Calculated properties

[DFT-PBEsol] Pb5S6Sn5Te4 in Cm, monoclinic, (100) biaxial strain, ε = +2.4%: lattice parameter along the a axis = 30.40 Å, unit cell dimension b = 4.375 Å, cell parameter along the c axis = 8.843 Å, mass per unit volume = 6.638 g/cm^3, mean nearest-neighbour distance = 2.881 Å, distance from tellurium to the closest atom in its first coordination shell = 3.044 Å
[DFT-PBEsol] wurtzite GeSi in P6_3mc, hexagonal, (10-10) biaxial strain, ε = +0.8% (remark: without LO-TO splitting): maximum zone-center phonon frequency (no LO-TO splitting) = 404 1/cm [measured: Si0.5Ge0.5 (diamond-type random alloy, Fd-3m): highest zone-centre phonon = 490 cm⁻¹ (film, 300 K, Raman scattering)]
[DFT-PBEsol] CuLaOSe in P4/nmm, tetragonal, (110) biaxial strain, ε = -0.5%: out-of-plane strain normal to (110) = 0.408 %
[PBE+D3(BJ)] LiAuI4 in P21/c, +1.5% biaxial strain in the (001) plane: strain energy per atom = 1.347 meV per atom, ⟨σ∥⟩ (tension positive) = 0.461 GPa
[DFT-r2SCAN] GeO8SnTi2 in P3, trigonal, at 6 gigapascals: average electron effective mass = 1.19 mₑ
[rSCAN] NiPtSi in I-4m2, tetragonal: density of states within about 0.2 eV of the Fermi energy = 0.493 states/eV per atom, mean carrier speed at the Fermi energy = 5.821 10⁵ m/s
[DFT-PBE] SeTeZn2 in P3m1, trigonal: mass per unit volume = 5.300 g/cm^3, mean nearest-neighbour distance = 2.533 Å, lattice parameter along the a axis = 4.205 Å, cell parameter along the c axis = 6.903 Å, mean bond length between the Zn site and its 4 nearest neighbours = 2.581 Å
[DFT-r2SCAN] SnGe in R-3m, +3% biaxial strain in the (0001) plane: calculated VBM–CBM gap = 0.00 eV
[PET-OMat-S (machine-learned potential)] BHf in Fm-3m, cubic, in the unit cell of HfC: polycrystalline longitudinal sound velocity = 6.002 km/s, transverse acoustic velocity vT in polycrystalline form = 3.300 km/s, elastic Debye temperature θD = 471.5 K
[PET-MAD-S 1.6 (machine-learned potential)] AlGa2InSb4 in R3m, rhombohedral, (0001) biaxial strain, ε = +1.5%: V/N = 31.3 Å^3/atom
[PET-MAD-S 1.6 (machine-learned potential)] WMoN2 in P3m1, +1% biaxial strain in the (10-10) plane: V/N = 11.9 Å^3/atom
[HSE06@PBE] GeN4Si2 in Imma, orthorhombic, (001) biaxial strain, ε = -0.8%: calculated Eg (direct) = 3.071 eV
[DFT-PBE] HfO4Zr in P-4m2, tetragonal, uniaxially strained by -0.8% along [110]: static εr = 107.1 [measured: Hf0.5Zr0.5O2 (alloy, Pca21): static permittivity = 33.66 (at 100 kHz, 12 nm ALD ferroelectric film between TiN electrodes, annealed at 500 °C, from butterfly-shaped voltage sweep, capacitance-voltage)]
[DFT-PBE] Cd4SSeTe2 in R3m, rhombohedral: V/N = 31.9 Å^3/atom
[PET-OMat-S (machine-learned potential)] AlGaIn2N4 in P3m1, trigonal: elastic constant C44 = 62.09 GPa
[DFT-PBEsol] MgP2S6Sn, two-dimensional structure, ε_biax = +0.8% in plane: average electron effective mass = 0.69 mₑ